Task: estimate the revPBE+D3 result for β-K2SO4-type Tl₂SeO₄ (remark: D3 may have made this false).
Answer: unit cell dimension a 8.305 Å, lattice constant b 6.251 Å and unit-cell edge length c 11.319 Å
When Tl2SeO4 (Pnma) is measured, a = 7.939, b = 6.084, c = 10.965 Å (diffraction, on the paper's own axes).

Task: estimate the RPBE result for Eu₂ZnGe₂OS₆ (space group P4̄2₁m).
Answer: unit cell dimension a 9.593 Å and unit-cell edge length c 6.294 Å
When Eu2ZnGe2OS6 (P-421m) is measured, a = 9.397, c = 6.159 Å (powder XRD).

Task: estimate the r2SCAN result for zero-dimensional perovskite Cs₄PbBr₆.
Answer: unit cell dimension a 13.850 Å and unit-cell edge length c 17.458 Å
In experiments on Cs4PbBr6 (R-3c), a = 13.719, c = 17.308 Å (trigonal zero-dimensional halide, powder, 298 K, hexagonal setting, synchrotron XRD).

Task: estimate the vdW-DF-cx result for Ba₂V₄Te₃O₁₈ (space group C2/c).
Answer: unit cell dimension a 19.846 Å, lattice constant b 5.535 Å, unit-cell edge length c 14.716 Å and crystallographic angle β 98.86 degrees

Q: What does r2SCAN+D3 give for Heusler Rh2CuSn (space group Fm-3m)?
A: The unit cell dimension a is 6.122 Å.
In the lab, it shows a = 6.146 Å (diffraction).

Q: What does rVV10 give for Cu₃Mg(OH)₆Cl₂ (space group P3̄m1)?
A: The unit cell dimension a is 6.313 Å and the unit-cell edge length c is 5.757 Å.
When it is measured, a = 6.273, c = 5.747 Å (293 K, diffraction).

Task: estimate the vdW-DF-cx result for cristobalite-like BPO₄.
Answer: unit cell dimension a 4.333 Å and unit-cell edge length c 6.687 Å
In experiments on it, a = 4.338, c = 6.651 Å (tetragonal, hydrothermally grown).

Task: estimate the AM05 result for LiBO₂ (space group P2₁/c).
Answer: unit cell dimension a 5.682 Å, lattice constant b 4.371 Å, unit-cell edge length c 6.667 Å and crystallographic angle β 109.55 degrees
Experimentally, LiBO2 (P21/c) has a = 5.853, b = 4.346 Å (monoclinic, infinite BO2 chains, single crystal, P2_1/c setting, single-crystal XRD, on the paper's own axes).

Task: estimate the r2SCAN result for L12 YPd₃ (space group Pm3̄m).
Answer: unit cell dimension a 4.095 Å
Experiment gives it a = 4.074 Å (AuCu3 I type (L1_2)).

Task: estimate the vdW-DF3-opt2 result for β-HfB₂O₅.
Answer: unit cell dimension a 4.387 Å, lattice constant b 6.920 Å, unit-cell edge length c 8.984 Å and crystallographic angle β 90.76 degrees
Measurements on HfB2O5 (P21/c) find a = 4.384, b = 6.905, c = 8.973 Å (X-ray diffraction, on the paper's own axes).

Task: estimate the optB88-vdW result for Ba₂GaSe₄ (space group P2₁/c).
Answer: unit cell dimension a 13.292 Å, lattice constant b 6.470 Å, unit-cell edge length c 20.743 Å and crystallographic angle β 104.60 degrees
Experiment gives it a = 13.239, b = 6.431, c = 20.643 Å (single crystal, single-crystal X-ray diffraction, on the paper's own axes).

Task: estimate the revPBE+D3 result for Li₂MoO₄ (space group R3̄).
Answer: unit cell dimension a 14.323 Å and unit-cell edge length c 9.569 Å
When Li2MoO4 (R-3) is measured, a = 14.338, c = 9.588 Å.

Q: What does rev-vdW-DF2 give for Cu₁₂Sb₄S₁₃ (space group I4̄3m)?
A: The unit cell dimension a is 10.323 Å.
Experiment gives it a = 10.34 Å (tetrahedrite).

Task: estimate the r2SCAN+D3 result for Ba₂EuSbO₆ (space group Fm3̄m).
Answer: unit cell dimension a 8.489 Å
Experimentally, it has a = 8.489 Å (diffraction).

Task: estimate the vdW-DF-cx result for LaIr₃ (space group R3̄m).
Answer: unit cell dimension a 5.355 Å and unit-cell edge length c 26.419 Å
In the lab, it shows a = 5.32, c = 26.34 Å (rhombohedral PuNi3 type, hexagonal setting, diffraction).

Q: What does rVV10 give for β-Bi₂Mo₂O₉?
A: The unit cell dimension a is 11.986 Å, the lattice constant b is 10.928 Å, the unit-cell edge length c is 16.980 Å and the crystallographic angle β is 134.69 degrees.